CSi₂O₆ (space group C222, #21) | DFT-PBEsol | volumetric mass density: 2.611 g/cm³ | mean distance to the closest neighbouring atom: 1.480 angstrom | unit cell dimension a: 4.891 angstrom | unit cell dimension b: 8.127 angstrom | c: 5.252 angstrom | mean bond length between the C site and its 4 nearest neighbours: 1.375 angstrom
AlGa₃B₄N₄P₄ (space group P6̄m2, #187), under biaxial strain of +3% in the (0001) plane | PBE+D3 | theoretical lowest direct bandgap: 0.475 eV
B2 MgLa | optB88-vdW | mean atomic volume: 30.7 A^3/atom [experiment: volume 31.05 Å³/atom (diffraction)]
Cd4Mg2S3Se3 (space group P-3m1) | MACE-MPA-0 (machine-learned potential) | formation energy: -0.77 eV per atom